Formula, Space group, Case, Method, Remark, Result, observed
YGe₂TaO₆, P4/mmm, P = 12 GPa, CHGNet 0.3.0 (machine-learned potential), -, volume 13.4 Å³/atom, -
weberite Na₂CoGaF₇, -, -, PBE+U, -, volume 13.1 Å³/atom, -
MgCaAl4O8, F-43m, -, MACE-MPA-0 (machine-learned potential), -, bulk modulus 167 GPa, -
Fe₃PdPtNi, P3m1, in the Fe₃CoPtNi lattice, GGA-PBE, -, magnetic moment 1.56 μB/atom, -
NbP (niobium phosphide), P6̄m2, -, MACE-MPA-0 (machine-learned potential), -, volume 15.5 Å³/atom, -
HfWO₅, Pmn2₁, under uniaxial strain of -0.5% in the [001] direction, r²SCAN, -, volume 14.2 Å³/atom, -
Ge₄Si₅C₅, Cm, under uniaxial strain of -2.4% in the [100] direction, r²SCAN, -, lattice constant a 15.00 Å; lattice constant b 3.324 Å; lattice constant c 8.092 Å; density 4.310 g/cm³; mean distance to the nearest neighbour 1.911 Å; shortest distance from Si to its first shell of neighbours 1.915 Å, -
gaspéite (nickel carbonate), -, (0001) plane strained biaxially by +0.5%, GGA-PBE, -, volume 9.3 Å³/atom, unstrained NiCO3 (R-3c): volume 8.98 Å³/atom (diffraction)
In3GaSe3S, P3m1, "+3% biaxial strain in the (0001) plane, other dimensions held", PET-MAD-S 1.6+D3(BJ) (machine-learned potential), -, lowest optical phonon at the zone centre (negative if imaginary) 17.48 cm⁻¹, -
CoAl (cobalt aluminide), R3̄m, in the AgAl lattice, GGA-PBE, -, density of states within about 0.2 eV of the Fermi level 0.925 states/eV per atom; spin polarisation near the Fermi level -52.86 %; largest spin moment on one atom 1.695 μB; Drude plasma energy (mean over directions) 5.152 eV; Drude plasma energy (in the basal plane) 5.087 eV; Drude plasma energy (along c) 5.278 eV, -
CrF₂ (chromium(II) fluoride), P2₁/c, under uniaxial strain of +0.75% in the [100] direction, r²SCAN, -, magnetic moment 1.33 μB/atom, -
B₂NP, Amm2, -, HSE06@PBE, -, calculated band gap 1.83 eV, -
Si2GeSn, P3m1, "+3% biaxial strain in the (0001) plane, other dimensions held", GFN1-xTB (tight binding), -, lowest optical phonon at the zone centre (negative if imaginary) 47.14 cm⁻¹, -
SnPbSSe, Pm, under uniaxial strain of -0.75% in the [010] direction, GW (G₀W₀@PBEsol), -, calculated band gap 0.77 eV, -
Re₂Ag, Cmmm, -, PET-MAD-S 1.6 (machine-learned potential), doubtful: it relaxed to a cell whose proportions differ from the given one's by over 8%, formation energy 0.74 eV/atom, -
Cu3Ga3Sn2, P4mm, -, PET-OMAD-S (machine-learned potential), -, formation energy 0.07 eV/atom, -